DFT results

Task: estimate the DFT-PBEsol result for the (010) surface of HfZrNiP (P21/m) (thickness t = 5.4 Å).
Answer: work function 3.64 eV

Q: What does r2SCAN+D3(BJ) give for a neutral missing zirconium atom (VZr) in ZrTa5C6 (P-3m1) (48-atom simulation cell, with respect to the elemental phases)?
A: The formation energy is 6.14 eV.

Q: What does WC give for the (010) surface of ordered Sn0.2Ge0.8S0.2Te0.8 (Cm) (thickness t = 4.2 Å)?
A: The calculated smallest direct gap is 0.996 eV.

Task: estimate the DFT-PBEsol result for PtBiTe (P213).
Answer: density of states within about 0.4 eV of the Fermi level 0.458 states/eV per atom

Q: What does DFT (LDA) give for bismuth incorporated on the tungsten sublattice (BiW) in NbWCN (Pmm2) (with 25% bismuth)?
A: The density of states within about 0.4 eV of the Fermi level is 0.270 states/eV per atom.

Task: estimate the PET-MAD-S 1.6 (machine-learned potential) result for ordered K0.25Na0.75Au2 (P3m1).
Answer: bulk modulus 71 GPa

Task: estimate the HSE06@PBE result for a two-dimensional structure of Sb2Se3 (Pnma) (3 layers thick).
Answer: calculated smallest direct gap 1.344 eV
In the lab, bulk Sb2Se3 (orthorhombic, Pnma) shows a smallest direct gap of 1.17 eV (298 K).

Q: What does PBE+D3(BJ) give for HfSn3Zr4S16 (C2/m)?
A: The density is 4.391 g/cm³, the mean distance to the nearest neighbour is 2.546 Å, the lattice constant a is 11.55 Å, the lattice constant b is 14.56 Å, the lattice constant c is 8.513 Å and the β of the conventional cell is 131.8 °.

Task: estimate the optB88-vdW result for neutral antisite platinum on the silicon sublattice (PtSi) (site 2 of 2) in Pt2Si (P31m) (27-atom simulation cell, Si-rich chemical potentials) (remark: doubtful: it includes the strain energy of another functional's geometry).
Answer: formation energy 4.42 eV

Task: estimate the PBE+D3(BJ) result for neutral antisite tungsten on the tantalum sublattice (WTa) in WTaS2Se2 (P-6m2) (24-atom supercell).
Answer: mean outward shift of the defect site's first shell of neighbours -0.030 Å and largest shift of a host atom 0.052 Å

Task: estimate the DFT-r2SCAN result for the (11-20) surface of Ca2PI (R-3m) (12.9 Å film).
Answer: mean distance to the nearest neighbour 2.909 Å, distance between the film's outermost nuclei 10.84 Å and shortest distance between two atoms 2.722 Å

Q: What does PBE+D3 give for the (110) surface of 3C-GaP (thickness t = 9.7 Å)?
A: The ionization energy is 5.36 eV.
Experimentally, it has an ionisation energy of 6.01 eV ((110) face).

Task: estimate the DFT-PBEsol result for a neutral interstitial copper atom (Cu_{i}) in Cr2F5 (C2/c) (28-atom simulation cell, Cr-rich chemical potentials).
Answer: formation energy 3.06 eV

Task: estimate the DFT-PBEsol result for the (001) surface of CoPtSi2 (P21) (14.4 Å film) (remark: doubtful: it includes the strain energy of another functional's geometry).
Answer: surface energy 1.28 J/m²

Q: What does HSE06@PBE give for a two-dimensional structure of BiTeCl (P63mc) (3 layers thick) (remark: doubtful)?
A: The electron affinity is 6.25 eV.

Task: estimate the rSCAN result for TaVB4 (Immm).
Answer: volume 8.5 Å³ per atom

Task: estimate the DFT-PBE result for the (11-20) surface of CrMnTe2 (R3m) (6.6 Å film).
Answer: mean distance to the nearest neighbour 2.656 Å, distance between the film's outermost nuclei 5.002 Å and shortest distance between two atoms 2.633 Å

Q: What does DFT-PBEsol give for the (001) surface of Ir2Pd3 (Immm) (20.3 Å film)?
A: The work function is 5.01 eV.

Task: estimate the MACE-MPA-0 (machine-learned potential) result for ScLaBiFeO6 (R3) (remark: not the ground state).
Answer: elastic constant C44 51.60 GPa, highest zone-centre vibration of the computed cell 602.2 cm⁻¹, energy of mixing from ScBi2FeO6 and ScLa2FeO6 in the R3 structure 19.43 meV/atom, Poisson's ratio (Hill average) 0.294, longitudinal speed of sound in a polycrystal 5.169 km/s and transverse speed of sound in a polycrystal 2.790 km/s

Task: estimate the DFT-r2SCAN result for the (11-20) surface of MoWN2 (P-6m2) (7.1 Å film).
Answer: work function 4.50 eV

Task: estimate the DFT-r2SCAN result for the (001) surface of bcc Fe (Im-3m) (thickness t = 5.7 Å).
Answer: density of states within about 0.2 eV of the Fermi level 0.975 states/eV per atom, spin polarisation near the Fermi level -72.60 % and largest spin moment on one atom 3.148 μB

Q: What does PET-MAD-S 1.6 (machine-learned potential) give for c-BN?
A: The volume is 5.9 Å³ per atom.
In experiments on BN (F-43m), the volume is 5.91 Å³/atom (diffraction).

Q: What does DFT-PBEsol give for the (11-20) surface of SrGeTeS6 (P312) (thickness t = 9.5 Å) (remark: doubtful: it includes the strain energy of another functional's geometry)?
A: The surface energy is -0.10 J/m².

Q: What does revPBE give for the (11-20) surface of BiSb (R3m) (thickness t = 11.2 Å)?
A: The ionization energy is 4.33 eV.